Simulation summary

When B2 CoAl (Pm-3m) is calculated with DFT-r2SCAN, the elastic stiffness constant C44 is 163.0 GPa, the Voigt-Reuss-Hill Poisson ratio ν_VRH is 0.225, the polycrystalline longitudinal elastic wave velocity v_l is 7.715 km s⁻¹, the S-wave velocity of the polycrystalline material is 4.594 km s⁻¹ and the elastic Debye temperature θ_D is 676.1 K. When CoAl (Pm-3m) is measured, the Debye temperature is 630 K (calorimetric, adiabatic low-temperature calorimetry). When PbBi2TiO6 (R3) is calculated with MACE-MPA-0+D3(BJ) (machine-learned potential), the elastic stiffness constant C44 is 21.02 GPa, the Voigt-Reuss-Hill Poisson ratio ν_VRH is 0.413, the polycrystalline longitudinal elastic wave velocity v_l is 3.405 km s⁻¹, the S-wave velocity of the polycrystalline material is 1.313 km s⁻¹ and the elastic Debye temperature θ_D is 179.3 K. We ran PET-OMat-S (machine-learned potential) on θ-TaN and found that its elastic stiffness constant C44 is 182.0 GPa, its Voigt-Reuss-Hill Poisson ratio ν_VRH is 0.237, its polycrystalline longitudinal elastic wave velocity v_l is 6.536 km s⁻¹, its S-wave velocity of the polycrystalline material is 3.838 km s⁻¹ and its elastic Debye temperature θ_D is 570.2 K. When rock-salt HfN (Fm-3m) is calculated with DFT-PBE, the elastic stiffness constant C44 is 116.6 GPa, the Voigt-Reuss-Hill Poisson ratio ν_VRH is 0.258, the polycrystalline longitudinal elastic wave velocity v_l is 5.922 km s⁻¹, the S-wave velocity of the polycrystalline material is 3.382 km s⁻¹ and the elastic Debye temperature θ_D is 493.5 K. Measurements on it find a C44 of 150 GPa (rock salt), a Poisson's ratio of 0.28 (sound velocity) and a Debye temperature of 291 K (NaCl type, 298 K, diffraction, X-ray Debye-Waller factors). We ran SevenNet-l3i5 (machine-learned potential) on HfTaC (P3m1) (on the lattice of TiTaC) and found that its elastic stiffness constant C44 is 76.92 GPa, its Voigt-Reuss-Hill Poisson ratio ν_VRH is 0.355, its polycrystalline longitudinal elastic wave velocity v_l is 4.990 km s⁻¹, its S-wave velocity of the polycrystalline material is 2.365 km s⁻¹ and its elastic Debye temperature θ_D is 331.0 K. When CsCl-type LiAg is calculated with AM05, the elastic stiffness constant C44 is 35.33 GPa and the Voigt-Reuss-Hill Poisson ratio ν_VRH is 0.371. When HgCd2S2Se (P3m1) is calculated with vdW-DF-cx, the elastic stiffness constant C44 is 10.70 GPa, the Voigt-Reuss-Hill Poisson ratio ν_VRH is 0.391, the polycrystalline longitudinal elastic wave velocity v_l is 3.508 km s⁻¹, the S-wave velocity of the polycrystalline material is 1.487 km s⁻¹ and the elastic Debye temperature θ_D is 167.0 K. When Mg3H4O5 (P-3m1) is calculated with MACE-MPA-0+D3(BJ) (machine-learned potential), the elastic stiffness constant C44 is 23.30 GPa and the Voigt-Reuss-Hill Poisson ratio ν_VRH is 0.246.